Hg2CuTe3 (Imm2, no. 44) by G0W0 from r2SCAN → G0W0 electron lifetime at 2 eV 11.8 fs, single-shot GW inelastic MFP of excited electrons at 2 eV 6.1 nm, single-shot GW inelastic MFP of excited electrons at 5 eV 1.75 nm, inelastic lifetime τ of 2 eV holes in the G0W0 approximation 1.9 fs, inelastic mean free path (IMFP) of 2 eV holes from G₀W₀ 0.5 nm
Ir2Rh7(0001) surface (P-31m, no. 162) by r2SCAN+rVV10 → E_vac − E_F 5.17 eV
Zn2PN3 (Cmc2_1, no. 36) by DD-r2SCANH with spin-orbit coupling → energy by which the lowest direct gap exceeds the band gap with the DD-r2SCANH functional 0.80 eV
AgSc3O (Imma, no. 74), temperature: 300 by Boltzmann equation in r2SCAN → r2SCAN average phonon linewidth-to-frequency ratio at room temperature 1.1 %, off-diagonal share of κ_lat at room temperature with the r2SCAN meta-GGA 3.22 %
PbPd3 (Pm-3m, no. 221) by r2SCAN → atomic volume 16.9 Å³ per atom [experiment: volume 16.16 Å³/atom (diffraction)]
NbVC (P3m1), (01-12) surface by r2SCAN → E_surf 2.67 J/m²
NaBa2O (Cmme), (011) surface by r2SCAN+rVV10 (remark: perhaps lowered by a distortion) → E_surf 0.30 J/m²
sodium tungstate (Fd-3m, no. 227) by r2SCAN → ε_elec from r2SCAN 2.73
Nb2ZrC3 (Immm, no. 71) by linear response in r2SCAN → electron-phonon interaction constant λ 0.75
Hf3Al3C5 (P63/mmc) by r2SCAN → atomic volume 11.9 Å³ per atom
MgSb2Te4 (R-3m, no. 166) by vdW-DF3-opt2 → calculated density 5.96 g/cm3, formation energy with respect to competing phases 10 meV atom⁻¹
silver selenide (Pnma, no. 62) by r2SCAN+rVV10 → bulk elastic modulus 74 GPa
AgPt5 (P4/mmm, no. 123) by r2SCAN → atomic volume 15.6 Å³ per atom
Y2MnCo2 (Immm) by r2SCAN → maximum on-site magnetic moment 3.65 μB, magnetization 0.00 T, magnitude of the spin polarisation P at the Fermi energy 0.00 %, energy change from FM to the most stable non-FM ordering -23 meV per magnetic atom
BaSiP2 (C2/c, no. 15), temperature: 600, bands: hse06, carriers: holes, doping: 19 by strained cells' levels (r2SCAN, without spin-orbit coupling) → DP constant for holes 1.9 eV
HgCuAgGeSe4 (I-4, no. 82) by r2SCAN+rVV10 → light transmittance τ_v of a layer of thickness 10 nm under daylight illumination 57 %, −ε_1/ε_2 at 633 nm 0.00, reflectivity at 633 nm 30 %, ΔR between polarizations at 633 nm 5 points
cadmium thiogermanate (Cc, no. 9) by derived from AMSET without the carriers' screening of phonons (r2SCAN's bands fitted to HSE06's, with spin-orbit coupling), and from the phonons' Boltzmann equation (r2SCAN) → maximum n-type thermoelectric figure of merit at room temperature using the computed κ_L 0.0393
Sc5CO5 (C2/m) by r2SCAN → modulus of elasticity in shear 117 GPa, Young's modulus E 285 GPa
Al2Si2O7 (C2/c) by r2SCAN, harmonic → r2SCAN-calculated lowest optical vibrational frequency at Γ (minus sign for imaginary modes) 130 cm^-1, ω_max(Γ) (r2SCAN, no LO-TO splitting) 1130 cm^-1, lowest r2SCAN vibrational frequency among modes that double the unit cell (negative for an imaginary mode) 97 cm^-1, r²SCAN minimum phonon frequency (negative if imaginary, otherwise set to 0) 0 cm^-1, phonon cutoff frequency from r2SCAN 1182 cm^-1, average phonon frequency ⟨ω⟩ calculated with r2SCAN 539 cm^-1
Ga2Sc4O (Fd-3m, no. 227) by r2SCAN → bulk elastic modulus 97 GPa
CaBa2P2 (P2_1/c, no. 14) by HSE06 → calculated minimum direct energy gap 2.19 eV, calculated density 3.73 g/cm3, formation energy with respect to competing phases -1 meV atom⁻¹
LuYO4(01-11) surface (P3m1, no. 156) by r2SCAN → E_surf 0.40 J/m²
In7Pt4La3 (C2/m, no. 12) by r2SCAN, from the optical spectrum → intraband plasma frequency 3.15 eV
BeZn2MgO4 (I-42m, no. 121) by r2SCAN → magnetic moment 0.00 μB/atom